Crystal, Symmetry, System, Method, Remark, Result, measured
BaCdAsF, P4/nmm, -, DFT-HSE06, -, calculated smallest direct gap 1.685 eV; hole effective mass (harmonic mean over directions) 0.414 m_e, -
CuFeO3, #148, -, rev-vdW-DF2, doubtful: the gap is so narrow that the bands may be crossed or inverted, calculated smallest direct gap 0.073 eV, -
ordered Hg0.5Cd0.5Se0.5Te0.5, #115, -, DFT-r2SCAN, -, lattice constant a 4.524 Å; c-axis length 12.61 Å; mass density 6.689 g/cm3; average distance from each atom to its closest neighbor 2.738 Å, -
Pd4Co2FeMn, #25, -, SevenNet-0 (machine-learned potential), -, lowest zone-center optical phonon frequency (negative if imaginary) 72.05 cm^-1, -
Co4Ni2Pd3, Immm, -, MACE-MPA-0 (machine-learned potential), without LO-TO splitting, highest phonon wavenumber at q = 0 (without LO–TO splitting) 216 cm^-1, -
GaTi4C2S, #187, -, DFT-r2SCAN, -, DOS near EF (about ±0.2 eV) 0.275 states/eV per atom, -
CrSi, P21/c, -1% uniaxial strain along [100], DFT-PBEsol, -, calculated energy gap 0.00 eV, "unstrained CrSi (P213): band gap 0 eV (metallic, no gap)"
CuNi3Fe2, #123, (110)-plane biaxial strain: -0.75%, DFT-r2SCAN, -, DOS near EF (about ±0.2 eV) 0.617 states/eV per atom; degree of spin polarisation around EF -57.14 %; largest atomic spin magnetic moment 2.862 μ_B, -
Na2CsCl3, #164, -, DFT-HSE06, -, lowest zone-center optical phonon frequency (negative if imaginary) 56.47 cm^-1, -
Hf2LiN3, #164, -, DFT-PBEsol, -, mass density 9.845 g/cm3; average distance from each atom to its closest neighbor 2.177 Å; lattice constant a 3.207 Å; c-axis length 7.686 Å; ⟨d⟩ from the Li site to its 6 NNs 2.349 Å, -
Co2Al5, P63/mmc, -0.8% biaxial strain in the (11-20) plane, DFT-r2SCAN, -, c-axis length 7.451 Å; mass density 4.511 g/cm3; average distance from each atom to its closest neighbor 2.356 Å; min. Al–1NN distance 2.308 Å; distance from aluminum to the furthest atom in its first coordination sphere 3.091 Å; strain perpendicular to the (11-20) plane 0.513 %, "unstrained Co2Al5 (D8_11 type, P63/mmc): a = 7.68, c = 7.61 Å; unstrained Co2Al5 (P63/mmc): density 4.329 g/cm³ (X-ray)"
C2H6N10S2, #2, at 6 GPa, PET-OMat-S+D3(BJ) (machine-learned potential), without LO-TO splitting, highest phonon wavenumber at q = 0 (without LO–TO splitting) 3034 cm^-1, -
Ga2PdLaSi, #107, -, PET-OMat-S (machine-learned potential), without LO-TO splitting, highest phonon wavenumber at q = 0 (without LO–TO splitting) 314 cm^-1, -
Ag4Zn2SnSiO8, P1, -0.8% biaxial strain in the (100) plane, GW (G0W0@r2SCAN), -, calculated energy gap 1.48 eV, -
Sn2Cd3Se4Te, Imm2, -, DFT-HSE06, -, mass density 5.043 g/cm3; average distance from each atom to its closest neighbor 2.759 Å; lattice constant a 4.399 Å; unit-cell parameter b 4.524 Å; c-axis length 33.69 Å; ⟨d⟩ from the Sn site to its 4 NNs 2.944 Å, -
NaBaPbNbO6, F-43m, -, DFT-HSE06, -, average electron effective mass 0.29 m_e, -
ordered MoSSe0.5Te0.5, #156, (0001)-plane biaxial strain: -3%, rev-vdW-DF2, -, lowest zone-center optical phonon frequency (negative if imaginary) 30.88 cm^-1, -
ordered Hf0.5Ti0.5Si2C3, #8, -, DFT-HSE06, -, strong optical absorption onset E_onset at 10 μm⁻¹ 3.154 eV; reflectance R at λ = 589 nm 28.43 %; n(589 nm) 3.284; extinction coefficient κ (λ = 589 nm) 0.006; n(193 nm) 2.039; extinction coefficient κ (λ = 193 nm) 1.750, -
ordered ZnSe0.125Te0.875, #25, "[100], [001] shear strain component = +2.4%", TPSSh, -, calculated smallest direct gap 1.734 eV; median optical transition energy E_med 5.229 eV, -
Ag3NiRh2, #12, -, r2SCAN+rVV10, -, net magnetic moment μ 0.37 Bohr magnetons per atom, -
ReKCsBr6, #216, -, DFT-r2SCAN, not the ground state, net magnetic moment μ 0.33 Bohr magnetons per atom, -
D019 SnV3, -, "(0001)-plane biaxial strain: -1.5%, cell clamped out of plane", PET-MAD-S 1.6 (machine-learned potential), -, strain energy per atom 6.323 meV atom⁻¹; avg. in-plane stress (+ = tension) -4.541 GPa, -
Zn4NaAs3, #166, -, PET-OMat-S (machine-learned potential), -, cell volume per atom 21.1 Å^3/atom, "volume 20.61 Å³/atom (200 K, diffraction)"
hcp Ru, P63/mmc, -0.8% biaxial strain in the (0001) plane, GFN1-xTB (tight binding), -, lowest zone-center optical phonon frequency (negative if imaginary) 158.6 cm^-1, -
NbAg2LiSe4, #111, -, AM05, -, calculated smallest direct gap 1.310 eV, -
ordered In0.875Al0.125P, #25, -, DFT-r2SCAN, "doubtful: the cells may differ in a second way, such as a distortion that only some of them made, so their differences needn't come from the stated change", DOS near EF (about ±0.4 eV) 0.305 states/eV per atom, -
PbCaGe2O6, #225, -, DFT-r2SCAN, -, mass density 7.418 g/cm3; average distance from each atom to its closest neighbor 2.055 Å; lattice constant a 7.591 Å; ⟨d⟩ from the Ca site to its 12 NNs 2.684 Å, -
ordered Al0.5Ga0.5Sb0.75As0.25, #156, -, vdW-DF-cx, doubtful: the gap is so narrow that the bands may be crossed or inverted, calculated energy gap 0.13 eV, -
ZnP2 (zinc diphosphide), #33, -, PET-MAD-S 1.6 (machine-learned potential), -, lowest zone-center optical phonon frequency (negative if imaginary) 84.15 cm^-1, -
Ta2SrBa3O9, #164, -, HSE06+BSE, -, EB of the lowest-lying direct exciton 0.936 eV; photon energy of the first optically allowed exciton resonance 4.370 eV; refractive index at 589 nm including excitonic effects 2.090, -
In2Sr6O, #225, under uniaxial strain of +1% in the [111] direction, DFT-r2SCAN, -, DOS near EF (about ±0.2 eV) 1.123 states/eV per atom; strain energy per atom 0.552 meV atom⁻¹; stress along the uniaxial loading direction (positive for tension) 0.540 GPa, -
Cu4RuTa, #216, -, DFT-r2SCAN, -, cell volume per atom 12.5 Å^3/atom, -